Computed values

According to PBE, a (001)-oriented surface of KCl (6.2 Å slab) has an electron affinity of 1.28 eV. Measurements on KCl (Fm-3m) find an electron affinity of 0.413 eV.
At the PBE level, a sheet of LaTe₃ shows a work function Φ of 5.07 eV.
According to r2SCAN+D3(BJ), monoclinic ZrTiSn₃Se₁₀ (Cm) has a N(E) within ~0.4 eV of EF of 0.171 states/eV per atom and a mixing energy relative to Zr₂Sn₃Se₁₀ and Ti₂Sn₃Se₁₀ in the C2/m structure of 1.327 meV atom⁻¹.
At the SevenNet-l3i5 (machine-learned potential) level, tetragonal BaSr₃F₄Cl₄ (I4mm) shows an isotropic shear modulus μ (Hill approximation) of 19.71 GPa, a VRH Young's modulus of 51.48 GPa, a highest zone-center phonon frequency of the computed cell of 314.4 1/cm, a mixing energy relative to SrFCl and BaFCl in the P4/nmm structure of 10.07 meV atom⁻¹, a νH of 0.306 and a longitudinal sound velocity vl (polycrystalline) of 4.208 km s⁻¹.
At the PBE level, a (0001)-oriented surface of α-Rh₂O₃ (4.7 Å slab) shows a γ_surf of 1.15 J/m².
At the PBEsol level, a (11-20)-oriented surface of rhombohedral Cd₂PCl (R3m) (8.6 Å slab) shows a calculated Eg of 1.01 eV.
At the PBEsol level, a Ga_Al center in trigonal CoAl₂ (P-3m1) (doped with 5.56% gallium) shows a lattice parameter a of 2.759 angstrom, a lattice parameter c of 6.061 angstrom, an average bond length at the dopant site (3 nearest neighbors) of 2.449 angstrom and a change in average atomic volume of 0.027 %.
At the PBEsol level, a B_Si center (site 1 of 2) in orthorhombic MgSiO₃ (Imm2) (site fraction 1/6) (remark: doubtful: it includes the strain energy of another functional's geometry) shows a substitution energy of 5.15 eV.
At the PBE+D3 level, a sheet of trigonal La₂PI₂ (P-3m1) (3 ML) shows a work function Φ of 4.30 eV.
According to PBE, a (010)-oriented surface of FeB-type TiSi (Pnma) (3.6 Å slab) has a work function Φ of 4.27 eV.
According to MACE-MPA-0+D3(BJ) (machine-learned potential), Hf3Zr2S10 (C2/m) has a lowest zone-center optical phonon frequency (negative if imaginary) of 32.46 1/cm.
At the PBE+D3(BJ) level, a sheet of rhombohedral NbSe₂ (R-3m) (4 ML) shows a cleavage energy Ecl of 0.59 J/m².
At the PBE level, a (0001)-oriented surface of rhombohedral Pt₃PdBi₈ (R-3) (11.7 Å slab) shows a calculated Eg of 0.00 eV.
According to PBE, an As_Se center in rhombohedral Sn₂SeTe (R-3m) (site fraction 1/7) has a lattice parameter a of 4.393 angstrom, a lattice parameter c of 21.63 angstrom, an average bond length at the dopant site (6 nearest neighbors) of 2.941 angstrom and a change in average atomic volume of -0.275 %.
At the HSE06@PBE level, the (11-20) surface of InY2AlN4 (P3m1) (5.4 Å film) shows a calculated lowest direct band-gap energy E_dir of 1.969 eV.
At the PBE level, the (11-20) surface of Pb2TeS (R-3m) (8.9 Å film) shows a γ_surf of 0.21 J/m².
According to PET-OMat-S (machine-learned potential), orthorhombic In₂GaAlAs₄ (Pmm2) has an atomic volume of 26.5 Å3/atom.
At the PBEsol level, rhombohedral KBiS₂ (R-3m) (remark: doubtful: it relaxed to a cell whose proportions differ from the given one's by over 8%) shows a highest zone-center phonon frequency of the computed cell of 250.5 1/cm.
At the LDA level, a Sc_Sn center in trigonal SnSiGe₂ (P3m1) (site fraction 1/9) (remark: doubtful) shows a substitution energy of 0.84 eV.
According to r2SCAN+SOC, a sheet of monoclinic NbSnS₃Se (Cm) (number of layers: 1) (remark: doubtful: it includes the strain energy of another functional's geometry) has a heat of formation of -0.75 eV per atom.
At the PBE level, hexagonal SrAg₄Au (P-6m2) shows a calculated density of 8.940 g/cm³, a nearest-neighbor distance averaged over all atoms of 2.933 angstrom, a lattice parameter a of 5.716 angstrom, a lattice parameter c of 4.700 angstrom, a mean interatomic distance between silver and its 6 nearest neighbouring atoms of 2.864 angstrom and a mean interatomic distance between gold and its 6 nearest neighbouring atoms of 2.874 angstrom.
At the PBEsol level, a neutral Zr vacancy in ZrWAlC (P-6m2) (32-atom cell) shows an average outward relaxation of the first-neighbor shell around the defect of -0.018 angstrom and a max. displacement of host atoms of 0.097 angstrom.
At the r2SCAN level, tetragonal BaCaHfZrO₆ (I-4) shows an electron effective mass of 0.91 m₀.
At the PBEsol level, monoclinic TaNb₃P₄ (C2) shows an atomic volume of 15.5 Å3/atom.
According to r2SCAN+rVV10, a sheet of Sb2Te3 (R-3m) (3 layers) has an ionization potential of 4.63 eV.
At the PW91 level, a (100)-oriented surface of monoclinic Pb₄S₂SeTe (C2/m) (7.0 Å slab) shows an ionization potential of 5.14 eV.
According to PBE0@PBE, the (100) surface of Ga3As2P (I-4m2) (8.0 Å film) has an electron affinity of 3.39 eV.
According to MACE-MPA-0 (machine-learned potential), cubic Ni₂Si (Fm-3m) has an atomic volume of 12.6 Å3/atom. In the lab, Ni2Si (P63/mmc) shows a volume of 10.51 Å³/atom (diffraction).
According to LDA, a sheet of 1T-SnSe2 (P-3m1) (2 layers) has an electron affinity of 5.44 eV. Experimentally, SnSe2 (P-3m1) has an electron affinity of 5.18 eV (n-type).
According to r2SCAN+rVV10, a Va_Te[0] center in hexagonal HfSTe (P-6m2) (simulation box of 24 atoms) has a N(E) within ~0.4 eV of EF of 0.495 states/eV per atom.
According to PBE, a (110)-oriented surface of orthorhombic PtPdAuIn (Pmm2) (7.1 Å slab) has a nearest-neighbor distance averaged over all atoms of 2.795 angstrom, a slab thickness d between the centres of the outermost atoms of 5.169 angstrom and a shortest interatomic distance d_min of 2.742 angstrom.
At the PBE+D3(BJ) level, a Va_Cl[0] center in trigonal Zn₂NCl (P3m1) (36-atom supercell, +2% in-plane biaxial strain, (0001)-oriented in the ordered crystal's frame, pure-element reservoirs) shows a formation energy E_f of 2.77 eV.